Computed values

When Al2NTe (#166) is calculated with DFT (PBEsol), the calculated band gap is 0.00 eV.

When the titanium chromium nitride Ti2CrN3 (#164) (+4.5% [1-100]/[0001] shear strain) is calculated with DFT (PBEsol), the calculated band gap is 0.00 eV.

We ran PBE0 on InGa2B2As5 (I-4m2) (on the lattice of InGa2B2P5) and found that its calculated band gap is 1.49 eV.

We ran DFT (PBEsol) on the gallium aluminum oxide GaAlO3 (#8) ((001) in-plane biaxial strain of -1%) and found that its calculated band gap is 3.27 eV. As measured, GaAlO3 (alloy, R-3c) has a band gap of 6.45 eV (film, XPS energy-loss onset).

We ran HSE06@PBE on CdSe2Te2Zn3 (#115) and found that its calculated band gap is 1.50 eV.

We ran HSE06@PBE on a freestanding sheet of Mo2S3Se (both in-plane lattice constants changed by +1.2%) and found that its calculated band gap is 1.84 eV.

When LiBr (P63/mmc) (-2% biaxial strain in the (10-10) plane) is calculated with DFT (PBE), the calculated band gap is 5.01 eV. In the lab, unstrained LiBr (Fm-3m) shows a band gap of 7.9 eV.

When wurtzite lithium chloride ((0001) in-plane biaxial strain of -1.6%) is calculated with PW91, the calculated band gap is 6.17 eV. Experimentally, unstrained LiCl (Fm-3m) has a band gap of 9.4 eV.

When the magnesium cadmium oxide Mg3Cd5O8 (#6) is calculated with HSE06@PBE, the calculated band gap is 1.93 eV.

When Hf3P2S3 (P-62m) (+1% biaxial strain in the (0001) plane, other dimensions held) is calculated with DFT (PBEsol), the calculated band gap is 0.00 eV.

We ran GW (G0W0 from PBE) on FePI (Pmn21) and found that its calculated band gap is 0.66 eV.

When chalcopyrite magnesium silicon phosphide is calculated with DFT-LDA, the calculated band gap is 1.29 eV. When it is measured, the band gap is 2.03 eV (chalcopyrite).